formula & symmetry & theory & E_f [eV/atom] & lab value \\
\hline
Ti3VGa2N2 & No. 156 & r²SCAN & -1.21 & - \\
NdFeO3 perovskite & - & r2SCAN+U & -2.81 & formation enthalpy -1360 kJ/mol (compiled experimental thermochemistry) \\
Sc5Bi3 & Pnma & r²SCAN & -0.71 & - \\
Li3Pd4Bi & No. 139 & r²SCAN & -0.42 & - \\
Cu3TaTe2Se2 & No. 35 & r2SCAN+rVV10 & -0.43 & - \\
SrCo2F6 & No. 162 & r2SCAN+U & -2.97 & - \\
Dy3CoO6 & Cmc21 & r2SCAN+U & -3.29 & - \\
SiPN3 & No. 31 & r²SCAN & -0.76 & - \\